DFT results

Within PBEsol, a (11$\bar{2}$0) slab of Ge$_{2}$STe in R3m (4.0 Å film) is found to have an avg. NN distance r$_{NN}$ of 2.519 Å, a slab thickness between the outermost nuclei of 2.233 Å and a shortest interatomic distance of 2.429 Å.
Within r2SCAN, a neutral phosphorus vacancy (VP) (next to 1 Al, 1 Ga and 2 In) in InGaAlP$_{3}$ in Cm (under +1.6% of biaxial strain in the (100) plane (on the ordered crystal's own axes), 36-atom cell) (remark: doubtful) is found to have a cell spin magnetic moment of 0.424 μ_B and a maximum spin magnetic moment on a single atom of 0.081 μ_B.
CuCrO$_{2}$ in C2/m was studied in vdW-DF-cx, where its maximum spin magnetic moment on a single atom equals 2.561 μ_B. In the lab, CuCrO2 (R-3m) shows an ordered moment of 2.8 μB (single crystal, for Cr, 5 K, neutron diffraction).
The (001) surface of W2MoSi6 in C222 (19.8 Å film) was studied in PBE, where its workfunction equals 4.25 eV.
Within PBE, a neutral hafnium vacancy (VHf) (site 3 of 3) in Hf$_{5}$CN$_{4}$ in R$\bar{3}$m (30-atom cell) is found to have a density of states within about 0.4 eV of the Fermi energy of 0.240 states/eV per atom.
A (010) slab of Sc$_{4}$InN$_{5}$ in Immm (4.5 Å film) was studied in PBEsol, where its specific surface energy equals 1.18 J/m^2.
Within PBEsol, a (001) slab of ScAlN$_{2}$ in I4$_{1}$/amd (6.3 Å film) is found to have an avg. NN distance r$_{NN}$ of 2.048 Å, a slab thickness between the outermost nuclei of 4.356 Å and a shortest interatomic distance of 1.925 Å.
Within revPBE, rocksalt SnS is found to have an ω$_{max}$(Γ) of the simulation cell of 105.2 cm⁻¹.
Within vdW-DF-cx, a (100) slab of TiNiSi$_{2}$ in Pmn2$_{1}$ (7.6 Å film) (remark: doubtful: it includes the strain energy of another functional's geometry) is found to have a specific surface energy of 1.81 J/m^2.
Within PBE+D3(BJ), an atomically thin sheet of ZrMoS$_{4}$ in Pmmn (2 layers) is found to have a density of states within about 0.2 eV of the Fermi energy of 0.601 states/eV per atom.
Within LDA, MoGeSi in I4mm (remark: doubtful: it includes the strain energy of another functional's geometry) is found to have an E$_{f}$ of -0.37 eV atom⁻¹.
An atomically thin sheet of 2H-WSSe (2 layers) was studied in PBE+D3(BJ) (remark: doubtful), where its E$_{vac}$ − E$_{CBM}$ equals 4.67 eV.
Within PBE, the (001) surface of eta-AuSn4 in Ccce (6.7 Å film) is found to have an avg. NN distance r$_{NN}$ of 2.736 Å, a slab thickness between the outermost nuclei of 4.899 Å and a shortest interatomic distance of 2.722 Å.
Within PET-OMat-S (machine-learned potential), indium on the antimony site (InSb) in rocksalt SnSb in Fm$\bar{3}$m (1 in 16) is found to have a substitution energy of 0.30 eV.
rutile IrO$_{2}$ was studied in LDA, where its density of states within about 0.4 eV of the Fermi energy equals 0.489 states/eV per atom.
Within r2SCAN, an atomically thin sheet of PbSnO$_{2}$ in P4mm (1 layer) (remark: doubtful) is found to have an ionisation energy of 4.44 eV.
A (010) slab of TaVP$_{2}$ in Imm2 (8.2 Å film) was studied in r2SCAN, where its density of states within about 0.2 eV of the Fermi energy equals 0.627 states/eV per atom.
The (100) surface of beta-tin-type InSb in I-4m2 (11.6 Å film) was studied in MACE-MPA-0 (machine-learned potential), where its specific surface energy equals 0.26 J/m^2.
A neutral hafnium antisite on the platinum site (HfPt) in HfPtSi$_{2}$ in Pmn2$_{1}$ (32-atom cell) was studied in PBEsol, where its density of states within about 0.4 eV of the Fermi energy equals 0.346 states/eV per atom.
HfZrGeSi$_{3}$N$_{8}$ in Pm was studied in r²SCAN+D3(BJ), where its electron effective mass equals 0.98 mₑ.
Within r2SCAN, a neutral copper vacancy (VCu) in CuGaGe$_{2}$O$_{6}$ in R3 (40-atom cell) is found to have a density of states within about 0.4 eV of the Fermi energy of 0.173 states/eV per atom.
Pt was studied in SCAN, where its V/N equals 14.8 Å³ per atom. Measurements on it find a volume of 15.09 Å³/atom (diffraction).
Within PBEsol, silicon on the phosphorus site (SiP) in Y$_{2}$PCl$_{3}$ in P4/mmm (1 in 4) is found to have a cell parameter a of 5.511 Å, a length of lattice vector c of 5.214 Å, a ⟨d$_{NN}$⟩ (dopant site, 4-fold coordination) of 2.866 Å and a ΔV/V (per-atom volumes) of 1.126 %.
MgCdZn2O4 in Pm was studied in MACE-MPA-0+D3(BJ) (machine-learned potential), where its V/N equals 13.1 Å³ per atom.